Computed values

With HSE06 hybrid DFT, we obtain for C1 Ge2 Si2 Zr1 (Imm2, no. 44) ((100) in-plane biaxial strain of +3%) an electronic density of states near the Fermi level (within about 0.2 eV) of 0.237 states/eV per atom.
Calculations on Mn1 Ni1 Ta1 Ti1 (F-43m, no. 216) ((001) in-plane biaxial strain of -1%) with r2SCAN meta-GGA yield an electronic density of states near the Fermi level (within about 0.2 eV) of 1.092 states/eV per atom, a mean Fermi velocity ⟨v_F⟩ of 2.850 10⁵ m/s, a total energy per atom referenced to zero strain of 2.200 meV per atom and a half-trace of the in-plane stress tensor (compression negative) of -2.534 GPa.
Calculations on Pd5 Ta1 (Cmmm, no. 65) ((010) in-plane biaxial strain of +1.6%) with optB88-vdW yield an electronic density of states near the Fermi level (within about 0.2 eV) of 0.532 states/eV per atom.
Calculations on TiPd2 (I4/mmm) with WC yield an electronic density of states near the Fermi level (within about 0.2 eV) of 0.708 states/eV per atom and a mean Fermi velocity ⟨v_F⟩ of 3.131 10⁵ m/s.
With r²SCAN+D3(BJ), we obtain for Mo1 Nb1 Se3 Te1 (P3m1, no. 156) ((0001) in-plane biaxial strain of -2%) an electronic density of states near the Fermi level (within about 0.2 eV) of 0.524 states/eV per atom, a total energy per atom referenced to zero strain of 11.07 meV per atom and a half-trace of the in-plane stress tensor (compression negative) of -4.055 GPa.
Calculations on Ba2SrCa (F-43m) with rMS-RPBEl yield an electronic density of states near the Fermi level (within about 0.2 eV) of 1.471 states/eV per atom.
Calculations on Al1 Cu1 Nb1 Ni1 (P6_3mc, no. 186) (constrained to the ZrNiCuAl lattice) with r²SCAN+rVV10 yield an electronic density of states near the Fermi level (within about 0.2 eV) of 0.563 states/eV per atom.
Calculations on Fe2 P1 Si1 Sr1 (I4mm, no. 107) with r2SCAN meta-GGA yield an electronic density of states near the Fermi level (within about 0.2 eV) of 0.677 states/eV per atom.
Calculations on Ge1 O1 V2 (R3m, no. 160) with r2SCAN meta-GGA yield an electronic density of states near the Fermi level (within about 0.2 eV) of 0.930 states/eV per atom and a mean Fermi velocity ⟨v_F⟩ of 1.729 10⁵ m/s.
With DFT-LDA, we obtain for Ge3 Pb1 (R3m, no. 160) (constrained to the SnGe3 lattice) an electronic density of states near the Fermi level (within about 0.2 eV) of 0.083 states/eV per atom.
With HSE06 hybrid DFT, we obtain for vanadium disilicide (Fddd, no. 70) ((100) in-plane biaxial strain of -1.5%) an electronic density of states near the Fermi level (within about 0.2 eV) of 0.269 states/eV per atom, a total energy per atom referenced to zero strain of 8.410 meV per atom and a half-trace of the in-plane stress tensor (compression negative) of -7.469 GPa.
Calculations on B1 Ga4 P4 Sb1 (R3m, no. 160) (at 9 gigapascals) with r2SCAN meta-GGA yield an electronic density of states near the Fermi level (within about 0.2 eV) of 0.105 states/eV per atom.
Calculations on C2 Ge3 Pb5 (Cm, no. 8) with HSE06 hybrid DFT yield an electronic density of states near the Fermi level (within about 0.2 eV) of 0.098 states/eV per atom.
Calculations on ScZrTi2P2 (I4mm) with r²SCAN-L yield an electronic density of states near the Fermi level (within about 0.2 eV) of 0.733 states/eV per atom.
Calculations on RePt8 (I4/mmm) with optB86b-vdW+SOC yield an electronic density of states near the Fermi level (within about 0.2 eV) of 1.174 states/eV per atom.
With r2SCAN meta-GGA, we obtain for Mo2RuRh3Si2 (I4mm) (-2.4% uniaxial strain along [110], other dimensions held) an electronic density of states near the Fermi level (within about 0.2 eV) of 0.424 states/eV per atom, a total energy per atom referenced to zero strain of 13.85 meV per atom and a uniaxial stress (+ tensile, − compressive) of -14.31 GPa.
Calculations on TiCo2Ge (Fm-3m) (on the lattice of TiCo2Si) with HSE06 hybrid DFT yield an electronic density of states near the Fermi level (within about 0.2 eV) of 0.122 states/eV per atom, a spin polarisation near the Fermi level of 100 % and a largest local magnetic moment (spin contribution) of 1.364 Bohr magnetons.
Calculations on AlB3NAs3 (Pm) with DFT (PBEsol) yield an electronic density of states near the Fermi level (within about 0.2 eV) of 0.235 states/eV per atom.
With r²SCAN+rVV10, we obtain for Hf4 In1 Rh1 (P4/mmm, no. 123) ((001) in-plane biaxial strain of -1.2%) an electronic density of states near the Fermi level (within about 0.2 eV) of 0.597 states/eV per atom.
Calculations on ordered Ba0.5Ca0.5ZnPb (P-3m1, no. 164) with r2SCAN meta-GGA yield an electronic density of states near the Fermi level (within about 0.2 eV) of 0.154 states/eV per atom.
Calculations on V4NbB4 (I4/m) (on the lattice of V4NbC4) with r2SCAN meta-GGA yield an electronic density of states near the Fermi level (within about 0.2 eV) of 0.432 states/eV per atom.
With BEEF-vdW, we obtain for Si4C3Ge (P-43m) an electronic density of states near the Fermi level (within about 0.2 eV) of 0.140 states/eV per atom.
With r2SCAN meta-GGA, we obtain for Ag3Ga (Pm-3m) (+1.6% biaxial strain in the (111) plane) an electronic density of states near the Fermi level (within about 0.2 eV) of 0.305 states/eV per atom, a mean Fermi velocity ⟨v_F⟩ of 11.77 10⁵ m/s, a total energy per atom referenced to zero strain of 3.783 meV per atom and a half-trace of the in-plane stress tensor (compression negative) of 1.955 GPa.
Calculations on Ta2 Ti1 W1 (P4/mmm, no. 123) (constrained to the TiTa2Cr lattice) with revTPSS yield an electronic density of states near the Fermi level (within about 0.2 eV) of 1.287 states/eV per atom and a mean Fermi velocity ⟨v_F⟩ of 4.292 10⁵ m/s.
With PBEsol+SOC, we obtain for Al1 Ir3 Ti2 (P4/mmm, no. 123) an electronic density of states near the Fermi level (within about 0.2 eV) of 0.616 states/eV per atom.
With WC, we obtain for In1 Pd1 Y1 (P-62m, no. 189) an electronic density of states near the Fermi level (within about 0.2 eV) of 0.683 states/eV per atom.
With HSE06 hybrid DFT, we obtain for Fe1 Ga1 In1 Mn1 (Pmmm, no. 47) ((010) in-plane biaxial strain of -2%) an electronic density of states near the Fermi level (within about 0.2 eV) of 0.268 states/eV per atom, a spin polarisation near the Fermi level of 5.93 %, a largest local magnetic moment (spin contribution) of 4.164 Bohr magnetons, a total energy per atom referenced to zero strain of 8.638 meV per atom and a half-trace of the in-plane stress tensor (compression negative) of -4.514 GPa.
With HSE06 hybrid DFT, we obtain for Ag2 Fe1 Pd3 (P4/mmm, no. 123) an electronic density of states near the Fermi level (within about 0.2 eV) of 0.298 states/eV per atom, a spin polarisation near the Fermi level of -32.78 % and a largest local magnetic moment (spin contribution) of 3.744 Bohr magnetons.
Calculations on Nd2AuZnSi2 (P-6m2) (at 6 GPa) with DFT (PBEsol) (remark: doubtful: the average over energy may be far from the value at the Fermi level itself, and can even change the other way) yield an electronic density of states near the Fermi level (within about 0.2 eV) of 2.741 states/eV per atom.
With AM05, we obtain for Mg1 Pd5 (Cmmm, no. 65) ((001) in-plane biaxial strain of +2.4%) an electronic density of states near the Fermi level (within about 0.2 eV) of 1.039 states/eV per atom, a total energy per atom referenced to zero strain of 7.086 meV per atom and a half-trace of the in-plane stress tensor (compression negative) of 2.595 GPa.
Calculations on Ga1 Re5 (Cmmm, no. 65) ((100) in-plane biaxial strain of -3%) with LAK yield an electronic density of states near the Fermi level (within about 0.2 eV) of 0.789 states/eV per atom.
With r²SCAN+SOC, we obtain for Cu3Au-type Mn3Ge (+2.4% axial strain along [001] at fixed cross-section) an electronic density of states near the Fermi level (within about 0.2 eV) of 0.705 states/eV per atom, a largest local magnetic moment (spin contribution) of 3.236 Bohr magnetons and a maximum on-site orbital magnetic moment (absolute value) of 0.003 Bohr magnetons. Experimentally, unstrained Mn3Ge (Pm-3m) has an ordered moment of 0.87 μB (powder, for Mn, saturation magnetisation per Mn).